Calculated properties

Formula & Space group & measured & Functional & Result \\
\hline
β-dicobalt chloride trihydroxide & - & - & DFT (r2SCAN) & density 3.51 g/cm³; energy above competing phases -8 meV/atom; cohesive energy 4.03 eV/atom \\
Ba2Ni3O5 & I-4m2, #119 & - & DFT (r2SCAN) & computed least direct gap 0.70 eV \\
Tl2PbHfS4 & C2/c & - & r²SCAN+rVV10 & shear modulus 26 GPa; Young's modulus 65 GPa \\
CoI4K2 & P21, #4 & - & r²SCAN+U+rVV10 & computed least direct gap 2.66 eV \\
Ba2CeMoO6 & I4/m, #87 & - & r²SCAN+U & density 6.54 g/cm³; energy above competing phases 8 meV/atom \\
CrF4V & P21/c, #14 & - & r²SCAN+U & energy of formation -2.83 eV/atom \\
dipotassium trimolybdate (K2Mo3O10) & C2/c, #15 & volume = 16.02 Å³/atom (diffraction) & DFT (r2SCAN) & volume 16.3 Å³/atom \\
CoRh & Pm-3m, #221 & - & DFT (r2SCAN) & largest atomic moment 2.32 μB; magnetisation 1.49 T; size of the spin polarisation at Fermi level 74 %; lead of parallel spins over the best other order 244 meV per magnetic atom \\
GaI & Cmcm & - & rev-vdW-DF2 & net moment 0.00 μB/atom \\
ClSeV & P-3m1, #164 & - & r²SCAN+rVV10 & density 4.25 g/cm³; energy above competing phases 82 meV/atom; cohesive energy 4.23 eV/atom \\
CoSbTe & P213, #198 & - & DFT (r2SCAN) & volume 20.3 Å³/atom \\
AsKNiO4 & R-3, #148 & - & r²SCAN+rVV10 & density 3.89 g/cm³; energy above competing phases -53 meV/atom; cohesive energy 4.53 eV/atom \\
lanthanum lutetium oxide (LaLuO3) & Pnma, #62 & - & hybrid DFT (HSE06) & net moment 0.00 μB/atom \\
BaNiTiS3 & Cmcm & - & the learned potential PET-OMATPES, at its own relaxed structure and not DFT's & volume in a learned potential, at its own relaxed structure 19.43 Å³ per atom; formation energy in a learned potential, at its own relaxed structures -1.623 eV per atom; energy above rivals in a learned potential, at its own relaxed structures 22 meV per atom \\
CoGa2Te4 & I-4 & - & DFT (r2SCAN) & largest atomic moment 2.28 μB; magnetisation 0.00 T; lead of parallel spins over the best other order -26 meV per magnetic atom \\
AlGeMn2Th & I4mm, #107 & - & DFT-PBE & energy of formation -0.30 eV/atom \\
Be2B2O5 & Pna21 & - & DFT (r2SCAN) & volume 7.1 Å³/atom \\
Cl6O2S2 & P2/c, #13 & - & r²SCAN+D4 & net moment 0.00 μB/atom \\
CrF4Rb2 & I4/mmm, #139 & - & r²SCAN+U & volume 17.2 Å³/atom \\
PaN & Fm-3m & - & DFT (r2SCAN) & bulk modulus 234 GPa \\
BHMg2Ni6 & P63mc, #186 & - & DFT (r2SCAN) & energy of formation -0.20 eV/atom \\
NiSbTi & F-43m, #216 & - & r²SCAN+rVV10 & computed band gap 0.00 eV \\
LiRh & P-6m2, #187 & - & r²SCAN+rVV10 & energy of formation -0.13 eV/atom \\
AuS2Tl & C2/m, #12 & - & hybrid DFT (HSE06) & computed least direct gap 0.63 eV \\
O8Si3Te & C2, #5 & - & hybrid DFT (HSE06) & computed band gap 5.32 eV \\
F6PbSn & R-3, #148 & - & DFT-PBE & net moment 0.00 μB/atom \\
Ce2Pt & Pnma, #62 & - & DFT (r2SCAN) & largest atomic moment 1.04 μB; magnetisation 0.34 T; size of the spin polarisation at Fermi level 26 %; lead of parallel spins over the best other order 2 meV per magnetic atom \\
CsNa4Pt & I4/mcm, #140 & - & DFT (r2SCAN) & density 2.89 g/cm³; energy above competing phases 78 meV/atom; cohesive energy 1.81 eV/atom; states at Fermi level 0.44 per eV per atom \\
Ir3Lu5 & P63/mcm, #193 & - & DFT-PBE & net moment 0.00 μB/atom \\
TiVF6 & R3 & - & r²SCAN+U & largest atomic moment 2.09 μB; magnetisation 0.32 T; lead of parallel spins over the best other order 7 meV per magnetic atom \\
O1-cobalt(IV) oxide & P-3m1, #164 & - & r²SCAN+U+rVV10 & largest atomic moment 1.04 μB; magnetisation 0.00 T \\
LuIrZnGe & F-43m & - & DFT (r2SCAN) & volume 16.7 Å³/atom \\